Crystal; Symmetry; System; experimental value; Theory; Cell volume per atom [Å^3/atom]
C1 Hf2 N4 Ti3; C2/m; biaxial ε∥ = +2%, (100) plane; -; DFT (LDA); 10.5
Dy2 O2 Te1; I4/mmm; -; volume = 19.09 Å³/atom (diffraction); DFT-PBE; 19.8